DFT results

We ran LDA on Ta₅Mo₂ (space group R3̄m, #166) and found that its volume is 16.6 Å³/atom. We ran HSE on KAgSe (space group Cmcm) and found that its volume is 30.5 Å³/atom. Measurements on KAgSe (P4/nmm) find a volume of 25.84 Å³/atom (diffraction). We ran PET-OMAD-S+D3(BJ) (machine-learned potential) on BiN₂F₅ (space group Immm, #71) (sheared by +2.4% between the [010] and [100] axes) and found that its energy relative to the unstrained cell is 0.134 meV/atom and its shear stress is 0.040 GPa. We ran SCAN+rVV10 on Cd₄Zn₂Se₃STe₂ (space group C2, #5) and found that its hole mass (harmonic mean over directions) is 0.220 m_e. When Mg₄Bi₆O₁₃ (space group Amm2, #38) is calculated with GGA-PBEsol, the lowest optical phonon at the zone centre (negative if imaginary) is 29.88 cm⁻¹, the mean electronic relative permittivity is 5.472 and the long-wavelength refractive index (mean over directions) is 2.339. When PdPtNi₂GeSi (space group P4mm, #99) is calculated with GGA-PBEsol (remark: without LO-TO splitting), the top optical phonon is 416 cm-1. We ran r²SCAN on Hf₂WN₃ (space group Immm, #71) (with the lattice vectors of Hf₂CrN₃) and found that its lowest optical phonon at the zone centre (negative if imaginary) is -134.0 cm⁻¹. When K₄H₂ClBr (space group P2/m, #10) (+1.5% (001) biaxial strain) is calculated with HSE, the theoretical smallest direct gap is 4.683 eV, the energy relative to the unstrained cell is 1.040 meV/atom and the mean in-plane stress, positive in tension is 0.375 GPa. We ran r²SCAN on Nb₃Mo₂Rh (space group P4/mmm, #123) and found that its lattice constant a is 3.220 Å, its lattice constant c is 9.534 Å, its density is 9.634 g/cm³, its mean distance to the nearest neighbour is 2.756 Å and its mean distance from Nb to its 14 nearest neighbours is 2.961 Å. We ran HSE on TlGa₃Te₄S₄ (space group P1, #1) and found that its density is 5.096 g/cm³, its mean distance to the nearest neighbour is 2.542 Å, its lattice constant a is 6.632 Å, its lattice constant b is 7.434 Å, its lattice constant c is 7.752 Å and its mean distance from Tl to its 2 nearest neighbours is 3.246 Å. We ran HSE on Ni₂AuAg (space group Fm3̄m, #225) (remark: doubtful: the run may have ended in a false, metastable or unconverged electronic or spin state; without LO-TO splitting) and found that its top optical phonon is 232 cm-1. When MgCN₂ (space group R3̄m, #166) (uniaxially strained by -2.4% along [112̄0], zero transverse strain) is calculated with HSE, the theoretical band gap is 5.00 eV. When In₂Ga₃P₄As (space group R3m, #160) is calculated with r²SCAN, the mean electron mass is 0.12 m_e. We ran PET-OMat-S (machine-learned potential) on Sn2AsS (space group R-3m) (remark: without LO-TO splitting) and found that its top optical phonon is 158 cm-1. When NbGa (space group Cmcm, #63) is calculated with r²SCAN, the lattice constant a is 3.543 Å, the lattice constant b is 9.926 Å, the lattice constant c is 3.748 Å, the density is 8.197 g/cm³, the mean distance to the nearest neighbour is 2.540 Å and the shortest distance from Nb to its first shell of neighbours is 2.637 Å. When TeSe2 (space group C2/m) (+1% uniaxial strain along [001]) is calculated with HSE06+D3(BJ) (remark: doubtful: it relaxed to a cell whose proportions differ from the given one's by over 8%), the volume is 25.7 Å³/atom. We ran GGA-PBEsol on Co₂GaAl (space group Fm3̄m, #225) and found that its volume is 11.3 Å³/atom. We ran LDA on Mg₄La (space group I4/m, #87) and found that its energy of formation is -0.05 eV/atom. When Au₄O₃ (space group I4₁/amd, #141) is calculated with BEEF-vdW, the volume is 17.5 Å³/atom. When AgNi₅ (space group Cmmm, #65) is calculated with HSE (remark: doubtful: the cell isn't fully relaxed), the theoretical band gap is 0.00 eV. When KGaO₂ (space group P3̄m1, #164) is calculated with GGA-PBEsol, the long-wavelength refractive index (mean over directions) is 1.935 and the birefringence (extraordinary less ordinary index) is -0.085. When Sn₂C (space group Fm3̄m, #225) is calculated with PET-OMat-S (machine-learned potential), the volume is 21.3 Å³/atom. We ran GGA-PBEsol on α-Ti (space group P6₃/mmc, #194) (+2% [0001] uniaxial strain) and found that its phonon-limited resistivity at 300 K is 46.6 μΩ cm. In experiments on unstrained Ti (α, hcp, P63/mmc), the resistivity is 42 μΩ cm (293 K). We ran HSE on palmierite-type Sr₃V₂O₈ (+3% (101̄0) biaxial strain) and found that its theoretical smallest direct gap is 5.418 eV. Experiment gives unstrained Sr3V2O8 (R-3m) a band gap of 3.45 eV (powder, 295 K, UV-visible diffuse reflectance).